When AgGaSiSe4 (I-4, #82) is calculated with r²SCAN+rVV10, the ω_max is 444 1/cm, the ω_LO,max at Γ is 441 1/cm, the DOS-weighted average phonon frequency ω_av is 175 1/cm, the Debye temperature from the first moment of the phonon density of states is 335 K, the widest gap in the phonon density of states is 93 1/cm and the phonon zero-point energy E_ZP is 32.5 meV per atom.
We ran r2SCAN on platinum sulfide (PtS) (P4_2/m, #84) and found that its ω_max is 443 1/cm, its DOS-weighted average phonon frequency ω_av is 244 1/cm, its Debye temperature from the first moment of the phonon density of states is 468 K, its widest gap in the phonon density of states is 154 1/cm, its phonon zero-point energy E_ZP is 45.3 meV per atom and its specific heat c_v at 298 K is 0.191 J/(g K).
When MgGeN2 (Cm) is calculated with r2SCAN, the ω_max is 871 1/cm, the ω_LO,max at Γ is 871 1/cm, the DOS-weighted average phonon frequency ω_av is 443 1/cm, the Debye temperature from the first moment of the phonon density of states is 849 K, the widest gap in the phonon density of states is 33 1/cm and the phonon zero-point energy E_ZP is 82.3 meV per atom.
When lead hafnium oxide (PbHfO3) (Pbam, #55) is calculated with r2SCAN, the ω_max is 800 1/cm, the DOS-weighted average phonon frequency ω_av is 271 1/cm, the Debye temperature from the first moment of the phonon density of states is 519 K, the widest gap in the phonon density of states is 36 1/cm, the phonon zero-point energy E_ZP is 50.3 meV per atom and the specific heat c_v at 298 K is 0.241 J/(g K).
We ran r2SCAN on SnAs2O4 (P2_1/c, #14) and found that its ω_max is 799 1/cm, its DOS-weighted average phonon frequency ω_av is 319 1/cm, its Debye temperature from the first moment of the phonon density of states is 612 K, its widest gap in the phonon density of states is 46 1/cm, its phonon zero-point energy E_ZP is 59.4 meV per atom and its specific heat c_v at 298 K is 0.415 J/(g K).
We ran r2SCAN on barium gallium oxide (BaGa2O4) (Ama2, #40) and found that its ω_max is 819 1/cm, its ω_LO,max at Γ is 812 1/cm, its DOS-weighted average phonon frequency ω_av is 332 1/cm, its Debye temperature from the first moment of the phonon density of states is 636 K, its widest gap in the phonon density of states is 100 1/cm and its phonon zero-point energy E_ZP is 61.7 meV per atom.
When gallium aluminum antimonide (GaAlSb2) (P-4m2, #115) is calculated with r²SCAN+rVV10, the ω_max is 340 1/cm, the ω_LO,max at Γ is 340 1/cm, the DOS-weighted average phonon frequency ω_av is 174 1/cm, the Debye temperature from the first moment of the phonon density of states is 333 K, the widest gap in the phonon density of states is 70 1/cm and the phonon zero-point energy E_ZP is 32.3 meV per atom.
When potassium beryllium oxide (K4Be3O5) (C2/c, #15) is calculated with r2SCAN, the ω_max is 1204 1/cm, the ω_LO,max at Γ is 1204 1/cm, the DOS-weighted average phonon frequency ω_av is 390 1/cm, the Debye temperature from the first moment of the phonon density of states is 749 K, the widest gap in the phonon density of states is 66 1/cm and the phonon zero-point energy E_ZP is 72.6 meV per atom.
We ran r2SCAN on Ni2TaGa (Fm-3m) and found that its ω_max is 224 1/cm, its DOS-weighted average phonon frequency ω_av is 147 1/cm, its Debye temperature from the first moment of the phonon density of states is 281 K, its widest gap in the phonon density of states is 12 1/cm, its phonon zero-point energy E_ZP is 27.3 meV per atom and its specific heat c_v at 298 K is 0.259 J/(g K).
We ran r²SCAN+rVV10 on cesium silver iodide (CsAg2I3) (Pnma, #62) and found that its ω_max is 149 1/cm, its ω_LO,max at Γ is 149 1/cm, its DOS-weighted average phonon frequency ω_av is 67 1/cm, its Debye temperature from the first moment of the phonon density of states is 129 K, its widest gap in the phonon density of states is 6 1/cm and its phonon zero-point energy E_ZP is 12.5 meV per atom.
When Ag2MgGeTe4 (I-42m) is calculated with r²SCAN+rVV10, the ω_max is 260 1/cm, the ω_LO,max at Γ is 260 1/cm, the DOS-weighted average phonon frequency ω_av is 121 1/cm, the Debye temperature from the first moment of the phonon density of states is 232 K, the widest gap in the phonon density of states is 52 1/cm and the phonon zero-point energy E_ZP is 22.5 meV per atom.
When BaCl2·2H2O (P2_1/c, #14) is calculated with r2SCAN, the ω_max is 3654 1/cm, the ω_LO,max at Γ is 3654 1/cm, the DOS-weighted average phonon frequency ω_av is 856 1/cm, the Debye temperature from the first moment of the phonon density of states is 1641 K, the widest gap in the phonon density of states is 1747 1/cm and the phonon zero-point energy E_ZP is 159.1 meV per atom.
We ran r2SCAN on farringtonite Mg3(PO4)2 (P21/c) and found that its ω_max is 1191 1/cm, its ω_LO,max at Γ is 1191 1/cm, its DOS-weighted average phonon frequency ω_av is 502 1/cm, its Debye temperature from the first moment of the phonon density of states is 964 K, its widest gap in the phonon density of states is 299 1/cm and its phonon zero-point energy E_ZP is 93.4 meV per atom.
We ran r2SCAN on johachidolite CaAlB3O7 and found that its ω_max is 1401 1/cm, its ω_LO,max at Γ is 1400 1/cm, its DOS-weighted average phonon frequency ω_av is 605 1/cm, its Debye temperature from the first moment of the phonon density of states is 1160 K, its widest gap in the phonon density of states is 7 1/cm and its phonon zero-point energy E_ZP is 112.5 meV per atom.
When olivine Co2SiO4 is calculated with r²SCAN+U, the ω_max is 1019 1/cm, the ω_LO,max at Γ is 1019 1/cm, the DOS-weighted average phonon frequency ω_av is 419 1/cm, the Debye temperature from the first moment of the phonon density of states is 803 K, the widest gap in the phonon density of states is 217 1/cm and the phonon zero-point energy E_ZP is 77.8 meV per atom. In experiments on it, the Debye temperature is 548 K (single crystal, from elastic constants, mean sound speed from measured single-crystal elastic constants).
When lanthanum iridium germanide (LaIr2Ge2) (P4/nmm, #129) is calculated with r2SCAN, the ω_max is 262 1/cm, the DOS-weighted average phonon frequency ω_av is 142 1/cm, the Debye temperature from the first moment of the phonon density of states is 273 K, the widest gap in the phonon density of states is 16 1/cm, the phonon zero-point energy E_ZP is 26.5 meV per atom and the specific heat c_v at 298 K is 0.178 J/(g K).
When yttrium copper germanide (YCu2Ge2) (I4/mmm, #139) is calculated with r2SCAN, the ω_max is 274 1/cm, the DOS-weighted average phonon frequency ω_av is 157 1/cm, the Debye temperature from the first moment of the phonon density of states is 301 K, the widest gap in the phonon density of states is 30 1/cm, the phonon zero-point energy E_ZP is 29.2 meV per atom and the specific heat c_v at 298 K is 0.327 J/(g K).
We ran r2SCAN on zeta-V2O5 and found that its ω_max is 1137 1/cm, its ω_LO,max at Γ is 1132 1/cm, its DOS-weighted average phonon frequency ω_av is 421 1/cm, its Debye temperature from the first moment of the phonon density of states is 808 K, its widest gap in the phonon density of states is 131 1/cm and its phonon zero-point energy E_ZP is 78.4 meV per atom.
When Ga (Cmce) is calculated with r2SCAN, the ω_max is 242 1/cm, the DOS-weighted average phonon frequency ω_av is 132 1/cm, the Debye temperature from the first moment of the phonon density of states is 254 K, the widest gap in the phonon density of states is 21 1/cm, the phonon zero-point energy E_ZP is 24.6 meV per atom and the specific heat c_v at 298 K is 0.344 J/(g K). When it is measured, the Debye temperature is 320 K (compiled low-temperature limit).
When Ba2PaO4 (Pbam) is calculated with r2SCAN (remark: may be too low, without LO-TO splitting), the ω_max is 507 1/cm.
When potassium bismuth selenide (K2Bi8Se13) (C2/m, #12) is calculated with r²SCAN+rVV10, the ω_max is 196 1/cm, the ω_LO,max at Γ is 196 1/cm, the DOS-weighted average phonon frequency ω_av is 104 1/cm, the Debye temperature from the first moment of the phonon density of states is 199 K, the widest gap in the phonon density of states is 0 1/cm and the phonon zero-point energy E_ZP is 19.3 meV per atom.
When MnIn2Se3S (P1) is calculated with r²SCAN+rVV10, the ω_max is 319 1/cm, the ω_LO,max at Γ is 319 1/cm, the DOS-weighted average phonon frequency ω_av is 154 1/cm, the Debye temperature from the first moment of the phonon density of states is 296 K, the widest gap in the phonon density of states is 49 1/cm and the phonon zero-point energy E_ZP is 28.6 meV per atom.
When MoSeS (P-3m1, #164) is calculated with r²SCAN+rVV10, the ω_max is 445 1/cm, the DOS-weighted average phonon frequency ω_av is 249 1/cm, the Debye temperature from the first moment of the phonon density of states is 477 K, the widest gap in the phonon density of states is 41 1/cm, the phonon zero-point energy E_ZP is 46.2 meV per atom and the specific heat c_v at 298 K is 0.317 J/(g K).
We ran r2SCAN on NaC2O3N2H3 (P21/m) and found that its ω_max is 3260 1/cm, its ω_LO,max at Γ is 3260 1/cm, its DOS-weighted average phonon frequency ω_av is 898 1/cm, its Debye temperature from the first moment of the phonon density of states is 1722 K, its widest gap in the phonon density of states is 1487 1/cm and its phonon zero-point energy E_ZP is 167.0 meV per atom.
When SrAu2(SO4)4 (Fddd) is calculated with r2SCAN, the ω_max is 1376 1/cm, the DOS-weighted average phonon frequency ω_av is 495 1/cm, the Debye temperature from the first moment of the phonon density of states is 949 K, the widest gap in the phonon density of states is 148 1/cm, the phonon zero-point energy E_ZP is 92.0 meV per atom and the specific heat c_v at 298 K is 0.429 J/(g K).
When lutetium magnesium sulfide (Lu2MgS4) (Fd-3m, #227) is calculated with r2SCAN, the ω_max is 374 1/cm, the ω_LO,max at Γ is 369 1/cm, the DOS-weighted average phonon frequency ω_av is 202 1/cm, the Debye temperature from the first moment of the phonon density of states is 388 K, the widest gap in the phonon density of states is 34 1/cm and the phonon zero-point energy E_ZP is 37.6 meV per atom.
When bismuth aluminum sulfide (BiAlS2) (C2/c, #15) is calculated with r2SCAN, the ω_max is 449 1/cm, the DOS-weighted average phonon frequency ω_av is 213 1/cm, the Debye temperature from the first moment of the phonon density of states is 409 K, the widest gap in the phonon density of states is 0 1/cm, the phonon zero-point energy E_ZP is 39.6 meV per atom and the specific heat c_v at 298 K is 0.298 J/(g K).
When tungsten iron boride (WFeB) (Pnma, #62) is calculated with r2SCAN, the ω_max is 625 1/cm, the DOS-weighted average phonon frequency ω_av is 316 1/cm, the Debye temperature from the first moment of the phonon density of states is 606 K, the widest gap in the phonon density of states is 148 1/cm, the phonon zero-point energy E_ZP is 58.7 meV per atom and the specific heat c_v at 298 K is 0.240 J/(g K).
When the Ti-Au-Al compound TiAuAl (P6_3/mmc, #194) is calculated with r2SCAN, the ω_max is 355 1/cm, the DOS-weighted average phonon frequency ω_av is 184 1/cm, the Debye temperature from the first moment of the phonon density of states is 352 K, the widest gap in the phonon density of states is 71 1/cm, the phonon zero-point energy E_ZP is 34.1 meV per atom and the specific heat c_v at 298 K is 0.254 J/(g K).
When terbium cobalt oxide (TbCoO3) (Pnma, #62) is calculated with r²SCAN+U, the ω_max is 691 1/cm, the ω_LO,max at Γ is 691 1/cm, the DOS-weighted average phonon frequency ω_av is 375 1/cm, the Debye temperature from the first moment of the phonon density of states is 720 K, the widest gap in the phonon density of states is 47 1/cm and the phonon zero-point energy E_ZP is 69.8 meV per atom.
When PtAlO4 (I41md) is calculated with r2SCAN (remark: may be too low, without LO-TO splitting), the ω_max is 783 1/cm.
We ran r2SCAN on K2SO4 (Pnma, #62) and found that its ω_max is 1190 1/cm, its ω_LO,max at Γ is 1190 1/cm, its DOS-weighted average phonon frequency ω_av is 406 1/cm, its Debye temperature from the first moment of the phonon density of states is 779 K, its widest gap in the phonon density of states is 355 1/cm and its phonon zero-point energy E_ZP is 75.5 meV per atom.